DFT results

We ran GGA-PBEsol on tetragonal Ga4Ni2Y (#139) and found that its min. optical phonon freq. at Γ (imag. as negative) is 36.20 cm⁻¹, its phonon-limited resistivity along the c axis at room temperature is 74.03 μΩ cm, its λ_e-ph is 0.559 and its electronic mean free path ℓ at room temperature is 3.360 nm.

We ran SCAN+rVV10 on monoclinic Rb3Cs5Te4 (#6) and found that its E_f is -1.18 eV/atom.

We ran HISS on orthorhombic Al6Ir2CoTi3 (#65) and found that its V/N is 14.3 Å³/atom.

When Mg2NiAg (P4/mmm) is calculated with SevenNet-0 (machine-learned potential), the elastic tensor component C44 is 45.85 GPa, the Poisson's ratio from the Hill-averaged bulk and shear moduli is 0.350, the longitudinal acoustic velocity (polycrystalline average) is 4.794 km s⁻¹, the transverse elastic wave velocity in the polycrystal is 2.301 km s⁻¹ and the θ_D^el is 303.1 K.

We ran MACE-MPA-0 (machine-learned potential) on monoclinic PbSnGe2CSi3 (#6) (remark: doubtful: it relaxed to a cell whose proportions differ from the given one's by over 8%) and found that its Voigt–Reuss–Hill shear modulus is 14.44 GPa, its modulus of elasticity (Hill average) is 39.78 GPa, its largest normal-mode wavenumber at the simulation cell's Brillouin-zone center is 621.7 cm⁻¹, its SnPbGe3Si3–SnPbC3Si3 mixing energy (Pm endmembers as reference) is 78.66 meV per atom, its Poisson's ratio from the Hill-averaged bulk and shear moduli is 0.378 and its longitudinal acoustic velocity (polycrystalline average) is 3.705 km s⁻¹.

We ran LDA on cubic Ti4Ru3Be (#229) and found that its theoretical electronic band gap is 0.00 eV.

We ran r²SCAN on orthorhombic ZnMgS2 (#33) and found that its V/N is 21.1 Å³/atom.

When MgAgCu2 (P4/mmm) (on the lattice of MgRhCu2) is calculated with LDA, the DOS within ~0.2 eV of E_F is 0.278 states/eV per atom and the average Fermi velocity is 10.31 10⁵ m/s.

When tetragonal LaLiS2 (#141) is calculated with PET-OMat-S (machine-learned potential), the min. optical phonon freq. at Γ (imag. as negative) is -44.22 cm⁻¹.

When hexagonal YKO2 (#194) is calculated with SevenNet-l3i5 (machine-learned potential), the E_f is -2.75 eV/atom.

When tetragonal Ga2ZnMgBa (#119) is calculated with GGA-PBEsol, the E_f is -0.34 eV/atom.

We ran rVV10 on trigonal In2YbSb2 (#164) (remark: doubtful: it relaxed to a cell whose proportions differ from the given one's by over 8%) and found that its V/N is 32.8 Å³/atom.

When KNa2SbO4 (I-42m) is calculated with GGA-PBEsol, the conduction-band effective mass is 0.45 m₀.

When orthorhombic AlAu2MgCa (#22) is calculated with r²SCAN, the V/N is 21.2 Å³/atom.

We ran rVV10 on orthorhombic Ca2PF (#59) (+2% biaxial strain in the (001) plane) and found that its E_strained − E_unstrained is 5.176 meV per atom and its average in-plane stress (tensile positive) is 1.951 GPa.

When rhombohedral In2LuRbI6 (#146) is calculated with GGA-PBEsol, the crystal density is 4.623 g/cm^3, the average nearest-neighbor distance is 3.098 angstrom, the length of lattice vector a is 8.434 angstrom, the c lattice constant is 21.89 angstrom and the average Lu-site bond length (6 nearest neighbors) is 2.961 angstrom.

We ran PET-MAD-S 1.6 (machine-learned potential) on hexagonal SnNi (#194) (-1.5% uniaxial strain along [0001]) and found that its V/N is 16.9 Å³/atom. Experimentally, unstrained SnNi (P63/mmc) has a volume of 18.18 Å³/atom (diffraction).

We ran r²SCAN on orthorhombic TiLaNO2 (#24) and found that its theoretical electronic band gap is 1.60 eV.

When In2Al2P3As (Cmm2) is calculated with r2SCAN+SOC, the V/N is 23.6 Å³/atom.

When orthorhombic GaHf2In3Pd6 (#65) is calculated with HSE, the E_f is -0.80 eV/atom.

We ran r²SCAN on tetragonal TaMo2W (#123) and found that its V/N is 16.3 Å³/atom.

We ran MACE-MPA-0 (machine-learned potential) on orthorhombic AuCs2As (#63) (at 4 GPa) and found that its V/N is 32.1 Å³/atom.

When triclinic CaLiBO3 (#2) is calculated with optPBE-vdW, the theoretical direct band gap is 4.973 eV.

We ran PET-OMAD-S (machine-learned potential) on BaSrAg2Sb2 (P-3m1) and found that its bulk elastic modulus is 43 GPa.

When monoclinic Ge2SSe3 (#8) is calculated with rVV10 (remark: without LO-TO splitting), the highest phonon wavenumber at q = 0 (without LO–TO splitting) is 374 cm⁻¹.

When In4PbS3 (I4/mmm) is calculated with PET-MAD-S 1.6 (machine-learned potential), the E_f is -0.39 eV/atom.

We ran MS0 on BaTiNb2O8 (P-3m1) (remark: doubtful: it includes the strain energy of another functional's geometry) and found that its E_f is -3.07 eV/atom.

When orthorhombic PbTi3 (#63) is calculated with PBEsol+DMFT, the maximum PM-phase persistent d-shell moment is 0.306 μ_B, the largest unscreened (instantaneous) d-shell local moment is 1.706 μ_B and the mass enhancement m*/m is 1.344.

When La2ZnO2 (I4/mmm) is calculated with GGA-PBEsol (remark: doubtful), the resistivity ρ at 300 K is 83.3 μΩ cm.

We ran GGA-PBEsol on trigonal Sn2SiGe3 (#156) and found that its V/N is 26.1 Å³/atom.

When rhombohedral Sb2Se2Te (#166) (at 1.5 GPa) is calculated with rev-vdW-DF2, the min. optical phonon freq. at Γ (imag. as negative) is 58.95 cm⁻¹.

We ran WC on orthorhombic Sc2YLaSb2 (#74) (remark: doubtful: it includes the strain energy of another functional's geometry) and found that its YScSb–LaScSb mixing energy (P4/nmm endmembers as reference) is 16.34 meV per atom.